First-principles data

## Mg2HfSnN4 (No. 10)
r²SCAN results
band gap Eg neglecting spin-orbit coupling (r2SCAN): 2.14 eV

## Zn3BeSe4 (I-42m)
r²SCAN results
band gap Eg neglecting spin-orbit coupling (r2SCAN): 2.47 eV

## Na2TlAsBr6 (No. 146)
r²SCAN results
band gap Eg neglecting spin-orbit coupling (r2SCAN): 2.48 eV

## C4H14Cl2N2 (No. 14)
r²SCAN results
band gap Eg neglecting spin-orbit coupling (r2SCAN): 5.97 eV

## Rb3TlIn2O6 (No. 12)
r²SCAN results
band gap Eg neglecting spin-orbit coupling (r2SCAN): 2.03 eV

## SrCo4In2Ge4 (No. 121)
r²SCAN results
band gap Eg neglecting spin-orbit coupling (r2SCAN): 0.27 eV

## CuInHfSeS2 (No. 63)
r²SCAN results
band gap Eg neglecting spin-orbit coupling (r2SCAN): 0.81 eV

## NaMgScBr6 (No. 163)
r²SCAN results
band gap Eg neglecting spin-orbit coupling (r2SCAN): 3.56 eV

## double perovskite Ba2ScSbO6
r²SCAN results
band gap Eg neglecting spin-orbit coupling (r2SCAN): 4.19 eV
measured: band gap 4.2 eV (powder, diffuse reflectance)

## Cs2HPO3 (No. 62)
r²SCAN results
band gap Eg neglecting spin-orbit coupling (r2SCAN): 5.53 eV

## (NH4)2NaAlF6 (No. 225)
r²SCAN results
band gap Eg neglecting spin-orbit coupling (r2SCAN): 7.63 eV

## BaSrBiInO6 (No. 134)
r²SCAN results
band gap Eg neglecting spin-orbit coupling (r2SCAN): 0.96 eV

## ZnN2H4Te (No. 4)
r²SCAN results
band gap Eg neglecting spin-orbit coupling (r2SCAN): 2.88 eV

## C16H12N3O4Re (No. 2)
r²SCAN results
band gap Eg neglecting spin-orbit coupling (r2SCAN): 2.53 eV

## Cs2TlZn2F7 (No. 139)
r²SCAN results
band gap Eg neglecting spin-orbit coupling (r2SCAN): 4.82 eV

## Bi2SnO5 (No. 62)
r²SCAN results
band gap Eg neglecting spin-orbit coupling (r2SCAN): 1.86 eV